Simulation summary

Within DFT (PBE), trigonal Co₁₁Pd₃ in P3m1 is found to have a near-Fermi-level density of states (DOS, window half-width ≈ 0.4 eV) of 0.938 states/eV per atom, a spin polarization near the Fermi level of -59.67 % and a largest local spin magnetic moment μ_spin of 1.745 Bohr magnetons.
Within DFT (PBEsol), zinc-blende InAs in F4̄3m (-0.8% equibiaxial strain in (001)) is found to have an E(ε) − E(0) of 0.817 meV atom⁻¹ and a mean in-plane stress σ∥ (positive = tensile) of -0.595 GPa.
Within SevenNet-0 (machine-learned potential), tetragonal AgHgO in P4/mmm is found to have an atomic volume of 18 Å3/atom.
rhombohedral MgZnO₂ in R3̄m (+1% equibiaxial strain in (0001)) was studied in DFT (PBE), where its length of lattice vector a equals 3.068 Å, its lattice constant c equals 29.55 Å, its ρ equals 5.033 g/cc, its average nearest-neighbor distance equals 2.148 Å, its minimum distance from Zn to its nearest neighbors equals 2.169 Å and its first-shell Zn bond distance (max.) equals 2.179 Å.
cubic La₂TiFeO₆ in Fm3̄m was studied in DFT (PBEsol), where its heat of formation equals -2.9 eV per atom.
Within DFT (PBE), tetragonal ScSi₂TaO₈ in I4̄m2 is found to have an effective mass of electrons of 1.82 m₀.
Within DFT (PBE), tetragonal MgCu₂HfTe₄ in I4̄ (remark: doubtful) is found to have a mh* (harmonic average over directions) of 0.718 m₀.
Within PBE+D3(BJ), In2Sb2SeTe5 in R3m (on the lattice of Bi2Sb2SeTe5) is found to have an average nearest-neighbor distance of 2.975 Å and an average distance from the In site to its 6 nearest neighbors of 2.985 Å.
Within MACE-MPA-0 (machine-learned potential), trigonal In₆NP₃Sb₂ in P3m1 is found to have a Hill shear modulus of 14.68 GPa, a Hill-averaged Young's modulus of 40.56 GPa, a C11 of 75.83 GPa, a C12 of 50.37 GPa, a C13 of 41.47 GPa and a C33 of 94.40 GPa.
Within PET-OMat-S (machine-learned potential), AlGa2N3 in Imm2 (+1.5% biaxial strain in the (001) plane) is found to have an E(ε) − E(0) of 4.199 meV atom⁻¹ and a mean in-plane stress σ∥ (positive = tensile) of 3.877 GPa.
Within DFT (PBEsol), trigonal TiTaNbC₃ in P3m1 is found to have a near-Fermi-level density of states (DOS, window half-width ≈ 0.2 eV) of 0.322 states/eV per atom.
MoNbTi2O8 in C2/m (-3% biaxial strain in the (010) plane, other dimensions held) was studied in DFT (PBEsol), where its average nearest-neighbor distance equals 1.925 Å, its minimum distance from O to its nearest neighbors equals 1.916 Å and its first-shell O bond distance (max.) equals 2.002 Å.
Within DFT (PBEsol), CuPt-ordered In₂AsSb (-0.8% equibiaxial strain in (112̄0)) is found to have an E(ε) − E(0) of 1.147 meV atom⁻¹ and a mean in-plane stress σ∥ (positive = tensile) of -0.732 GPa.
Within DFT-LDA, monoclinic HfTi₂VO₈ in P2 is found to have a minimum distance from V to its nearest neighbors of 1.882 Å and a first-shell V bond distance (max.) of 1.924 Å.
Within DFT (PBEsol), trigonal CsSbP₂O₈ in P3̄ (uniaxial strain ε = -0.8% along [0001]) is found to have a frequency of the lowest Γ-point optical mode (negative values denote imaginary frequencies) of 55.14 cm-1, a mean clamped-ion dielectric constant of 2.838, a n_avg (long-wavelength limit, mean over directions) of 1.685 and a Δn (ne − no) of 0.004.
monoclinic Hg₄GeS₆ in Cc (-0.75% equibiaxial strain in (001)) was studied in DFT (PBE), where its first-shell Ge bond distance (max.) equals 2.248 Å and its relative change in the (001) interplanar spacing equals 0.589 %.
Within GFN1-xTB (tight binding), monoclinic Ge₃Si₅ in Cm (uniaxial strain ε = +1.5% along [100]) (remark: doubtful: the gap is so narrow that the bands may be inverted) is found to have an effective mass of electrons of 0.29 m₀.
Al in Fm-3m was studied in PBE+D3(BJ), where its atomic volume equals 16 Å3/atom. As measured, it has a volume of 16.60 Å³/atom (diffraction).
orthorhombic TiZr₂MoB₈ in Pmmm was studied in DFT (PBEsol), where its atomic volume equals 9 Å3/atom.
cubic RbKCa₂F₆ in Fm3̄m was studied in DFT (r2SCAN), where its effective mass of electrons equals 0.53 m₀.
Within MACE-MPA-0 (machine-learned potential), monoclinic In₃Ga₂AlN₆ in Cm is found to have a heat of formation of -0.3 eV per atom.
YSc2AlN4 in R3m was studied in DFT (PBE), where its atomic volume equals 12 Å3/atom.
Within PET-MAD-S 1.6 (machine-learned potential), triclinic HfMoPt₈ in P1̄ (uniaxial strain ε = +2.4% along [001]) is found to have an atomic volume of 16 Å3/atom.
Within MACE-MPA-0+D3(BJ) (machine-learned potential), Mg2Zn3O5 in Imm2 (-0.5% biaxial strain in the (010) plane) is found to have an E(ε) − E(0) of 0.410 meV atom⁻¹ and a mean in-plane stress σ∥ (positive = tensile) of -1.095 GPa.